Computed values

CaZnOS (P63mc) by DFT (r2SCAN) => ∂E_g/∂p 62.2 meV/GPa, calculated slope of E_g versus the natural logarithm of volume -4.84 eV, calculated a_V (lowest direct gap) -4.84 eV, incompressibility K 77.8 GPa
C14H12O8S4 (P-1) by r²SCAN+rVV10 => ∂E_g/∂p -128 meV/GPa, calculated slope of E_g versus the natural logarithm of volume 1.51 eV, calculated a_V (lowest direct gap) 1.32 eV, incompressibility K 11.8 GPa
tellurium dioxide (TeO2) (P-1, no. 2) by r²SCAN+rVV10 => ∂E_g/∂p -32.3 meV/GPa, calculated slope of E_g versus the natural logarithm of volume 1.09 eV, calculated a_V (lowest direct gap) 1.63 eV, incompressibility K 33.6 GPa [measured: TeO2 (P43212): bulk modulus = 48.7 GPa (single crystal, resonant ultrasound down to 10 K)]
Ca2ZnSbP (P2_1/m, no. 11) by r²SCAN+rVV10 => ∂E_g/∂p -39.8 meV/GPa, calculated slope of E_g versus the natural logarithm of volume 1.54 eV, calculated a_V (lowest direct gap) 2.26 eV, incompressibility K 38.7 GPa